| Compound | Space group | Theory | Remark | Mean atomic volume [Å^3/atom] | observed |
|---|---|---|---|---|---|
| TaNi2 | I4/mmm, #139 | EAM (force field) | doubtful: it relaxed to a cell whose proportions differ from the given one's by over 8% | 12.7 | volume 13.23 Å³/atom (diffraction) |
| Co3PdSi4 | R3 | r2SCAN | - | 11.4 | - |
| Ti3Nb2N5 | I4/mmm | PBEsol | - | 9.8 | - |
| MgHgSeTe | R3m, #160 | r2SCAN | - | 31.0 | - |
| rock salt tin antimonide | Fm-3m, #225 | PBEsol | - | 28.2 | volume 28.79 Å³/atom (diffraction) |
| NiCuAl | P3m1, #156 | EAM (force field) | doubtful: it relaxed to a cell whose proportions differ from the given one's by over 8% | 13.1 | - |
| In4S5Se | C2 | PBE | - | 23.5 | - |
| ZrP2 (zirconium diphosphide) | Pnma, #62 | SevenNet-0 (machine-learned potential) | - | 16.9 | volume 16.69 Å³/atom (diffraction) |
| Sb8Se3S9 | Pm, #6 | SevenNet-0+D3(BJ) (machine-learned potential) | - | 23.7 | - |
| zinc blende SiGe | - | GFN1-xTB (tight binding) | - | 23.1 | - |
| Ge7C | P-43m, #215 | MACE-MPA-0 (machine-learned potential) | - | 19.9 | - |
| RuGe | Pm-3m, #221 | PET-OMAD-S (machine-learned potential) | - | 13.5 | - |
| CdHg5Se3S3 | Pm, #6 | Stillinger-Weber (force field) | - | 26.5 | - |
| YB4 (yttrium tetraboride) | P4/mbm, #127 | PBE | - | 10.1 | volume 10.16 Å³/atom (diffraction) |
| Mo2SSe2Te | P2_1/m, #11 | PET-MAD-S 1.6+D3(BJ) (machine-learned potential) | - | 21.4 | - |
| Co6NiRuSi16 | Fm-3m, #225 | MACE-MPA-0 (machine-learned potential) | - | 13.2 | - |